DFT results

formula  symmetry  case  experimental value  method  calculated E$_{g}$^dir [eV]
C$_{8}$H$_{18}$N$_{2}$O$_{4}$  C2/m  at 4 GPa  -  GW (G0W0@r2SCAN)  7.832
La$_{4}$Ti$_{3}$O$_{12}$ (lanthanum titanium oxide)  R-3  at 12 GPa  La4Ti3O12 (R-3) at ambient pressure: band gap = 3.95 eV (powder, diffuse reflectance onset)  hybrid DFT (HSE06)  4.601
BaRb$_{2}$SiSe$_{4}$  I-42m  -  -  PBEsol+D3  2.443
Sn2Ge3Te5  Immm  -  -  hybrid DFT (HSE06)  0.319